Calculated properties

| formula | symmetry | system | expt. | functional | volume [Å³/atom] |
|---|---|---|---|---|---|
| zinc hexafluorostannate | R-3, No. 148 | - | volume = 13.55 Å³/atom (diffraction) | PBEsol | 13.7 |
| AuTi3 | P4/mmm, No. 123 | - | AuTi3 (Pm-3m): volume = 17.83 Å³/atom (diffraction) | rMS-RPBEl | 17.1 |
| GaAl2N3 | Imm2 | at 3 GPa | - | BEEF-vdW | 10.9 |
| Nb5Mn2 | R-3m, No. 166 | - | - | SevenNet-l3i5 (machine-learned potential) | 16.1 |
| Ga4PAs2Sb | I-4, No. 82 | - | - | r2SCAN | 23.5 |
| Zn3SnSe3Te | P3m1, No. 156 | - | - | r2SCAN | 26.9 |
| Al2CS | P-4m2, No. 115 | - | - | MACE-MPA-0 (machine-learned potential) | 15.3 |
| indium disilicate | P21/c, No. 14 | - | In2Si2O7 (C2/m): volume = 11.89 Å³/atom (300 K, diffraction) | PBEsol | 11.9 |
| AlGa4PSb4 | R3m, No. 160 | - | - | PET-MAD-S 1.6 (machine-learned potential) | 27.3 |
| BiSnCu | F-43m, No. 216 | - | - | r2SCAN | 24.3 |
| zinc-blende GaN | F-43m | at 12 GPa | GaN (P63mc) at ambient pressure: volume = 11.52 Å³/atom (diffraction) | HSE06 | 10.8 |
| GaAl3Cu4Ge4 | I4mm, No. 107 | - | - | PBEsol | 15.5 |